TlInS2-II (R-3m): calculated and measured properties

Lattice constant a. Calculations give 3.842 Å with DFT-PBEsol. Measurements give 3.83 Å (α-NaFeO2 type, 298 K).

Lattice constant c. Calculations give 21.96 Å with DFT-PBEsol. Measurements give 22.227 Å (diffraction) and 22.23 Å (α-NaFeO2 type, 298 K).

Volume. Calculations give 27.75 Å³/atom with vdW-DF2, 23.43 Å³/atom with DFT-PBEsol, 24.13 Å³/atom with r2SCANh, 24.8 Å³/atom with MACE-MPA-0 (machine-learned potential), 24.26 Å³/atom with DFT-r2SCAN, 22.87 Å³/atom with DFT (LDA), 23.42 Å³/atom with PET-OMAD-S (machine-learned potential), 23.8 Å³/atom with r2SCAN+rVV10, 25.07 Å³/atom with DFT-PBE, 24.87 Å³/atom with PET-OMat-S (machine-learned potential) and 24.27 Å³/atom with PET-MAD-S 1.6 (machine-learned potential). Measurements give 23.39 Å³/atom (diffraction).